DFT results

- CsCu₂BiCl₆ (R3̄), at 1.5 GPa: MACE-MPA-0+D3(BJ) (machine-learned potential) volume 30.4 Å³ per atom
- Sc₇In (Fm3̄m): PET-OMAD-S (machine-learned potential) volume 23.0 Å³ per atom
- Fr₂MnI₆ (Fm3̄m): HSE06 volume 46.1 Å³ per atom
- ordered Al₀.₇₅Ga₀.₂₅Te₀.₅Se₀.₂₅S₀.₂₅ (Cm): HSE06+D3(BJ) volume 26.0 Å³ per atom
- Hf2Ti2CN3 (Pmmm): PET-MAD-S 1.6 (machine-learned potential) volume 10.9 Å³ per atom
- LaNbAl₄ (F4̄3m): PBEsol volume 18.8 Å³ per atom
- TiTa₂C₂ (Immm): PET-OMAD-S (machine-learned potential) volume 12.4 Å³ per atom
- ordered GaAlTe₁.₅Se₁.₅ (Cm): optB86b-vdW volume 26.1 Å³ per atom
- La₄SnSe₂S (I4/mmm): PBEsol volume 28.3 Å³ per atom
- Al₂B₂PAs₃ (Cm): HISS volume 17.2 Å³ per atom
- TlAu₂Sb (R3̄m): PBEsol volume 23.3 Å³ per atom
- KRbLaYTe₄ (P2/m): PBEsol volume 37.0 Å³ per atom
- ordered Ge₀.₅Si₀.₅MoSb (P4̄m2): PET-OMat-S (machine-learned potential) volume 18.0 Å³ per atom
- Ba₂FeLi (R3m): r2SCAN (remark: not the ground state) volume 41.2 Å³ per atom
- ZrWB₄ (Immm): HSE06 volume 9.3 Å³ per atom
- ordered In₀.₅Ga₀.₅N (R3m): GFN1-xTB (tight binding) volume 14.9 Å³ per atom
- Ti₃Cu (Pm3̄n): PBEsol volume 14.9 Å³ per atom [experimental value: Ti3Cu (P4/mmm): volume = 15.53 Å³/atom (diffraction)]
- ScPtNiIn (I4̄m2): optPBE-vdW volume 17.0 Å³ per atom
- ordered PbS₀.₄Se₀.₆ (I4/mmm): r²SCAN50 volume 27.9 Å³ per atom
- Sc₂B₃N₅ (I4̄m2), at 2 GPa: r2SCAN volume 8.6 Å³ per atom
- Ca₂MgPAs (Cmc2₁), +0.8% biaxial strain in the (010) plane: PBEsol volume 24.1 Å³ per atom
- In3AlP2As2 (Amm2), +0.5% uniaxial strain along [001]: r²SCAN+D3(BJ) volume 25.3 Å³ per atom
- Y₂ZrP₃ (I4/mmm): r2SCAN volume 21.2 Å³ per atom
- KLu₂NbO₆ (R3): PBEsol volume 13.9 Å³ per atom